LiBiMgCl6 [No. 146] (gap: HSE06, wavelength: 589, thickness: 500) was studied in r²SCAN+rVV10 with independent particles and HSE06's gap, where absorption reaches 1 per μm (remark: by direct transitions alone, 0.03 eV above the indirect gap), where its photon energy at which absorption reaches 1 per μm equals 4.68 eV. MgAl2Te4 [No. 160] was studied in vdW-DF3-opt2, where its volume equals 31.1 Å³/atom. Within r2SCAN, W2C [No. 162] is found to have a net magnetic moment of 0.00 μB/atom. Hg2SCl2 [No. 122] was studied in r2SCAN, where its formation energy equals -0.55 eV/atom. Experimentally, TiOCl (Pmmn) has a volume of 17.06 Å³/atom (diffraction). Within r²SCAN+D4, TiOCl [No. 59] is found to have a volume of 17.1 Å³/atom. Within VASP (PBEsol), GaSe, doped with 10^18 cm⁻³ Cd, grown at 800 °C with anion share 0.5 (remark: in holes, at the solubility limit) is found to have a log10 of the doping limit per cm³ of 18.62. Si-doped AlPO4 (ATS topology) with a charge-balancing proton was studied in our DFT code (PBE-D4), where its binding of NH3 equals 115 kJ/mol, its binding of H2O equals 57.1 kJ/mol, its binding of PH3 equals 40.3 kJ/mol and its largest sphere that passes equals 5.8 Å. The (100) surface of TlAlSiS4 [P2] was studied in r2SCAN, where its semilocal ionisation energy equals 4.46 eV and its semilocal electron affinity equals 2.07 eV. Within r2SCAN, zircon-type ScAsO4 [I41/amd] is found to have a formation energy of -2.47 eV/atom. CoGeAs [No. 31] was studied in r2SCAN (remark: the magnetic order is undecided), where its net magnetic moment equals 0.08 μB/atom. Within r²SCAN+rVV10, PbSb2F14 [P-1] is found to have a formation energy of -2.32 eV/atom. Within our DFT code (PBE-D3), MeSi(NMe2)3 at 350 °C is found to have a saddle energy on oxide of 0.34 eV, a reaction energy on oxide of -0.74 eV and a log10 of the slower surface's coated share of -5.90.